DFT results

Within hybrid DFT (HSE06), BaSrMnSnO6 in P3m1 (remark: doubtful: the k-points may have missed a band edge, or a crossing of bands) is found to have a computed Eg of 3.8 eV.

The (100) surface of Li2GeO3 in Cmc21 (4.8 Å film) was studied in HSE06@PBE, where its computed direct gap Eg,dir equals 5.470 eV. When bulk Li2GeO3 (Cmc21) is measured, the optical gap is 6.0 eV.

The (10-10) surface of wurtzite ZnS in P63mc (16.4 Å film) was studied in DFT (PBEsol), where its E_vac − E_VBM equals 6.0 eV. Experimentally, ZnS (phase not stated) has an ionisation energy of 7.5 eV.

the gamma-TiCu (001) surface (5.8 Å film) was studied in DFT (PBEsol), where its density of electronic states g(E) within roughly 0.2 eV on either side of the Fermi level equals 2.284 states/eV per atom.

Within DFT (PBE), Cu3Au-type MnNi3 is found to have a mean atomic volume of 11 Å³/atom. In the lab, it shows a volume of 11.60 Å³/atom (diffraction).

A two-dimensional (2D) nanosheet of hexagonal InS in P63/mmc, #194 (1 layer) was studied in revPBE+D3(BJ), where its conduction band minimum below the vacuum level equals 4.4 eV.

A (100) surface slab of NiGe (about 8 Å thick) was studied in DFT (LDA), where its density of electronic states g(E) within roughly 0.2 eV on either side of the Fermi level equals 0.549 states/eV per atom.

Neutral O at an interstitial site in triclinic GaAl5P6 in P1, #1 (48-atom cell) was studied in r²SCAN0, where its computed largest gap near EF equals 3.387 eV and its computed energy gap between occupied and unoccupied states equals 3.387 eV.